Cu2SiTe3 in No. 44 | HSE06 | volume: 26.3 Å³ per atom
F6HgRb2 in No. 225 | vdW-DF-cx (remark: doubtful: a missing or small moment may come from starting with too little spin, or none) | density of states within about 0.2 eV of the Fermi level: 0.990 states/eV per atom
AsSeCl in P3m1, at 1 GPa | DSH | theoretical smallest direct gap: 1.800 eV
ordered In0.25Al0.75P0.5Sb0.5 in No. 115 | r²SCANh+SOC | theoretical band gap: 1.68 eV
ordered YSb0.5As0.5 in No. 123 | PBEsol | transverse speed of sound in a polycrystal: 2.772 km/s | elastic Debye temperature: 308.0 K
cubic LaFeO3 in Pm-3m | r²SCAN | energy of formation: -2.67 eV per atom [expt.: LaFeO3 (Pnma): formation enthalpy -1374 kJ/mol, or -2.848 eV/atom (298 K)]
SeZn, -1.5% uniaxial strain along [001] | PBEsol (remark: doubtful) | mean electronic relative permittivity: 7.432 | long-wavelength refractive index (mean over directions): 2.726 [expt.: unstrained SeZn (F-43m): refractive index 2.4 (at 2500 nm); unstrained SeZn (cubic, F-43m): electronic permittivity 5.9]
MgZn3Se4 in R3m | vdW-DF-cx+U | volume: 23.2 Å³ per atom